DFT results

In₇GaAs₈ (space group I4̄m2), As-site P (PAs) (next to 4 In), 1/16 substitution
functional: HSE06
computed largest energy gap near the Fermi level: 0.445 eV
computed highest occupied to lowest unoccupied eigenvalue gap: 0.445 eV

chalcopyrite CuInSe2 (space group I-42d), Sb substituting for In, 10% Sb
functional: r2SCAN
computed largest energy gap near the Fermi level: 0.368 eV
computed highest occupied to lowest unoccupied eigenvalue gap: 0.368 eV
expt.: undoped CuInSe2 (I-42d): band gap 1.04 eV (298 K)

Rb2CdZn2O4 (space group C2/m)
functional: HSE06
computed largest energy gap near the Fermi level: 2.593 eV
computed highest occupied to lowest unoccupied eigenvalue gap: 2.593 eV

Sr₂BN₂F (space group Pnma), N-site As (AsN) (6-fold site), 1/16 substitution
functional: HSE06
computed largest energy gap near the Fermi level: 3.389 eV
computed highest occupied to lowest unoccupied eigenvalue gap: 3.389 eV

Ba₃NiO₄ (space group R3̄c), Ni-site Ti (TiNi), 1/4 substitution
functional: DD-RSH-CAM
remark: doubtful
computed largest energy gap near the Fermi level: 2.704 eV

SrYAgSe3 (space group Cmcm)
functional: GW (G₀W₀@PBE)
computed largest energy gap near the Fermi level: 2.280 eV
computed highest occupied to lowest unoccupied eigenvalue gap: 2.280 eV

wurtzite CdS (space group P63mc)
functional: BEEF-vdW
computed largest energy gap near the Fermi level: 1.290 eV
computed highest occupied to lowest unoccupied eigenvalue gap: 1.290 eV
expt.: band gap 2.58 eV (at 1.3 K)

PdSnSe₄ (space group C2/m)
functional: HSEsol
computed largest energy gap near the Fermi level: 0.323 eV
computed highest occupied to lowest unoccupied eigenvalue gap: 0.323 eV

willemite-type zinc germanate, neutral O vacancy (VO) (site 2 of 4), supercell of 42 atoms
functional: HSE06
computed largest energy gap near the Fermi level: 3.359 eV
computed highest occupied to lowest unoccupied eigenvalue gap: 3.359 eV
expt.: undoped Zn2GeO4 (R-3): band gap 4.68 eV

AgAsO₃ (space group R3̄), Ag-site Li (LiAg), 1/8 substitution
functional: HSE06
computed largest energy gap near the Fermi level: 2.447 eV
computed highest occupied to lowest unoccupied eigenvalue gap: 2.447 eV

Ba₆Ni₅O₁₅ (space group R32)
functional: r²SCAN+rVV10
computed largest energy gap near the Fermi level: 0.762 eV
computed highest occupied to lowest unoccupied eigenvalue gap: 0.762 eV

Na₃NbSe₄ (space group I4̄3m)
functional: DD-r²SCANH
computed largest energy gap near the Fermi level: 2.543 eV
computed highest occupied to lowest unoccupied eigenvalue gap: 2.543 eV

CaAl₂S₂Se₂ (space group Cccm), neutral S vacancy (VS), supercell of 56 atoms
functional: CAM-B3LYP
computed largest energy gap near the Fermi level: 5.867 eV
computed highest occupied to lowest unoccupied eigenvalue gap: 5.867 eV

ramsdellite TiO2 (space group Pnma)
functional: DD-r²SCANH
computed largest energy gap near the Fermi level: 4.494 eV
computed highest occupied to lowest unoccupied eigenvalue gap: 4.494 eV
expt.: TiO2 (TiO2(B)): band gap 3.0 eV (n-type)

GaAlBAs₃ (space group Pm), As-site S (SAs) (site 6 of 6), 1/24 substitution
functional: LDA
computed largest energy gap near the Fermi level: 0.418 eV
computed highest occupied to lowest unoccupied eigenvalue gap: 0.000 eV

SrCu2B2O6 (space group I4/mcm), neutral F interstitial, 44-atom cell
functional: HSE06
remark: not the ground state; doubtful
computed largest energy gap near the Fermi level: 1.612 eV